First-principles data

According to HSE, rock-salt LaP (Fm-3m) has a theoretical direct gap E_g^dir of 0.49 eV.

According to HSE, SnCN2 (R-3m, no. 166) has a theoretical direct gap E_g^dir of 2.30 eV and a theoretical E_g^SOC of 1.01 eV.

At the r²SCAN+rVV10 level, ZrTaO3(BO3) (R3) shows a theoretical direct gap E_g^dir of 4.49 eV.

At the HSE level, K2TlAgF6 (R3, no. 146) shows a theoretical direct gap E_g^dir of 3.52 eV.

At the HSE level, KSbCl2F2 (C2/c, no. 15) shows a theoretical direct gap E_g^dir of 4.70 eV.

At the HSE level, W2Mo3Se2S8 (P3m1, no. 156) shows a theoretical direct gap E_g^dir of 1.09 eV.

At the HSE level, CsPb2ClF4 (P4mm, no. 99) shows a theoretical direct gap E_g^dir of 5.27 eV.

According to HSE, KAlTe2 (C2/c) has a theoretical direct gap E_g^dir of 2.82 eV and a theoretical E_g^SOC of 2.74 eV.

At the r²SCAN level, Rb2BiF5 (P4mm, no. 99) shows a theoretical direct gap E_g^dir of 5.10 eV.

At the HSE level, Li2WO4 (P-1, no. 2) shows a theoretical direct gap E_g^dir of 4.97 eV.

According to HSE, Zn2HfTiN4 (I-4, no. 82) has a theoretical direct gap E_g^dir of 3.85 eV.

At the HSE level, Cs6Ca5In4Cl20 (P1, no. 1) shows a theoretical direct gap E_g^dir of 4.40 eV.

At the HSE level, Rb2Te (P63/mmc, no. 194) shows a theoretical direct gap E_g^dir of 2.18 eV.

According to HSE, Ba2Ti2SiO8 (Pna21, no. 33) has a theoretical direct gap E_g^dir of 5.57 eV.

According to HSE, Rb2LiCl3 (P4/nmm) has a theoretical direct gap E_g^dir of 6.38 eV.

At the HSE level, AgNbCl6 (C2, no. 5) shows a theoretical direct gap E_g^dir of 2.21 eV.

According to HSE, CuCl (P42/ncm, no. 138) has a theoretical direct gap E_g^dir of 3.76 eV. Experimentally, CuCl (F-43m) has a band gap of 3.4 eV.

At the r²SCAN level, NaLi3SiO4 (I4/m, no. 87) shows a theoretical direct gap E_g^dir of 5.42 eV.

At the HSE level, Ba2PbCeO6 (R-3, no. 148) shows a theoretical direct gap E_g^dir of 3.73 eV.

According to HSE, HgBeCl4 (P42/m) has a theoretical direct gap E_g^dir of 5.05 eV.

According to HSE, K3TeO4F (P-43m, no. 215) has a theoretical direct gap E_g^dir of 5.08 eV.

According to HSE, Sr2LaSbO6 (P21/c, no. 14) has a theoretical direct gap E_g^dir of 5.72 eV.

At the HSE level, CaCdO2 (I41/amd, no. 141) shows a theoretical direct gap E_g^dir of 3.51 eV. In experiments on Cd0.5Ca0.5O (alloy, Fm-3m), the optical gap is 2.83 eV.

At the r²SCAN level, Ba2TiO4 (C2/m, no. 12) shows a theoretical direct gap E_g^dir of 4.49 eV.

At the HSE level, NaAlF4 (Cmcm, no. 63) shows a theoretical direct gap E_g^dir of 9.25 eV.

At the r²SCAN level, KTeOF3 (P42/n, no. 86) shows a theoretical direct gap E_g^dir of 4.91 eV.

According to HSE, K4SnO4 (P-1, no. 2) has a theoretical direct gap E_g^dir of 4.13 eV.

According to HSE, YScV2O8 (I-4m2, no. 119) has a theoretical direct gap E_g^dir of 4.31 eV.

At the HSE level, NaAgTiF6 (P312, no. 149) shows a theoretical direct gap E_g^dir of 4.39 eV.

According to HSE, PbSnS2 (Pmc21, no. 26) has a theoretical direct gap E_g^dir of 1.58 eV.

At the HSE level, Zn3PI3 (P31, no. 144) shows a theoretical direct gap E_g^dir of 3.05 eV.

At the r²SCAN+rVV10 level, CaGa2As2 (R-3m, no. 166) shows a theoretical direct gap E_g^dir of 0.26 eV.